First-principles data

LaNaOSe (P4/nmm), on the lattice of LaAgOSe | r2SCAN (remark: without LO-TO splitting) | highest-frequency Γ mode without LO–TO splitting: 474 cm⁻¹
Zr2ZnGe (P4/mmm) | PBEsol | (ρλ)_c: 22.46 10⁻¹⁶ Ω m²
VCuAs (P4/nmm) | PET-MAD-S 1.6 (machine-learned potential) | volume: 14.2 Å^3/atom
Zr4AlC2As (P-6m2), on the lattice of Zr4SnC2As | WC | density of states within about 0.2 eV of the Fermi energy: 0.491 states/eV per atom
LaAgAu3In (R3m) | PBEsol | formation enthalpy: -0.46 eV per atom
NaBiZr2O6 (Imm2) | sX-LDA | calculated smallest direct gap: 4.229 eV
V4GeSiN2 (P-6m2) | r2SCAN | electron-phonon resistivity at 300 K: 55.3 μΩ-cm
B3 AlP, uniaxial [111] strain of +1.2% | r2SCAN+D3(BJ)-ATM | lowest optical phonon frequency at Γ (imaginary shown as negative): 438.0 cm⁻¹ | direction-averaged optical dielectric constant: 7.326 | static refractive index n(0) averaged over directions: 2.707 | extraordinary minus ordinary refractive index: 0.015; vs observed: unstrained AlP (sphalerite, F-43m): electronic permittivity 7.5 (derived from refractive index measurements); unstrained AlP (zincblende, F-43m): refractive index 3 (300 K)
Sc3SbSe2Te4 (R3m) | SevenNet-l3i5+D3(BJ) (machine-learned potential) | lowest optical phonon frequency at Γ (imaginary shown as negative): 22.61 cm⁻¹
Ta4GeSn3 (Cmmm) | r2SCAN | volume: 19.0 Å^3/atom
Sr2ScNbO6 (Fm-3m) | vdW-DF2 | volume: 14.1 Å^3/atom
Cu2TiS3 (C2/m) | HSE06 | mass density: 4.326 g/cm3 | mean nearest-neighbour (NN) spacing: 2.274 Å | unit-cell parameter a: 17.90 Å | b: 3.593 Å | c-axis lattice parameter: 6.480 Å | lattice parameter β (conventional cell): 92.73 °
AgCu5 (P4/mmm), uniaxial [110] strain of -0.75% | HSE06 (remark: doubtful: the k-mesh, or the interpolation on it, may be too coarse; without LO-TO splitting) | highest-frequency Γ mode without LO–TO splitting: 224 cm⁻¹
InCuSb2 (P2/m), on the lattice of InAuSb2 | PBEsol | mean nearest-neighbour (NN) spacing: 2.711 Å | ⟨d_NN⟩ (Cu site, 6-fold coordination): 2.734 Å
In2SnTeO8 (Cmmm), external pressure of 6 GPa | PBEsol (remark: without LO-TO splitting) | highest-frequency Γ mode without LO–TO splitting: 766 cm⁻¹
B2 CoSi | r2SCAN+rVV10 | density of states within about 0.2 eV of the Fermi energy: 0.512 states/eV per atom | mean magnitude of the group velocity on the Fermi surface: 2.583 10⁵ m/s | spin polarisation near the Fermi level: -66.61 % | max. atomic spin moment m_s: 0.951 Bohr magnetons
Ta2W2Al (I4/mmm) | LDA (VWN) | calculated band gap: 0.00 eV
MnAu7 (I4/mmm) | MACE-MPA-0 (machine-learned potential) (remark: doubtful) | elastic-constant Debye temperature T_D: 147.8 K
ScPt2Al (P63/mmc) | PBEsol (remark: without LO-TO splitting) | highest-frequency Γ mode without LO–TO splitting: 331 cm⁻¹
CuMg3Zn2 (Amm2) | HSE06 | density of states within about 0.4 eV of the Fermi energy: 0.277 states/eV per atom
Mg2Ga2S3Te2 (P-3m1), on the lattice of Mg2Al2S3Te2 | rev-vdW-DF2 | calculated smallest direct gap: 1.774 eV
cinnabar-type CdTe, uniaxial [1-100] strain of -0.5% | PET-MAD-S 1.6+D3(BJ) (machine-learned potential) | volume: 30.6 Å^3/atom; vs observed: unstrained CdTe (F-43m): volume 34.01 Å³/atom (diffraction)
SrCaPt3Zn (R3m) | r2SCAN | volume: 19.1 Å^3/atom
SeTe2 (P1), ε_biax = -0.5% in the (001) plane | rVV10 | volume: 32.0 Å^3/atom
RbBeP (P-6m2) | PBEsol | reciprocal of the direction-averaged inverse hole effective mass: 0.451 m0 | Voigt–Reuss–Hill shear modulus: 34.02 GPa | Young's modulus (Voigt–Reuss–Hill average): 81.98 GPa | C11: 125.3 GPa | C12: 30.46 GPa
NbIrSi (F-43m) | LDA | average electron effective mass: 0.18 m0
Ca2CN2F2 (P-3m1) | PBEsol | formation enthalpy: -2.24 eV per atom
Ga2SbTeSe3 (Cm) | LDA | density of states within about 0.4 eV of the Fermi energy: 0.372 states/eV per atom
Ag2Pd3Zn (P4/mmm) | PBEsol | lowest optical phonon frequency at Γ (imaginary shown as negative): 77.95 cm⁻¹
CaCu3B (P4mm) | r2SCAN (remark: without LO-TO splitting) | highest-frequency Γ mode without LO–TO splitting: 491 cm⁻¹
Ti3SeS (Cmcm) | PBEsol | lowest optical phonon frequency at Γ (imaginary shown as negative): 94.30 cm⁻¹
Mg2Zr3TiO10 (Cm) | HSE06 | formation enthalpy: -3.30 eV per atom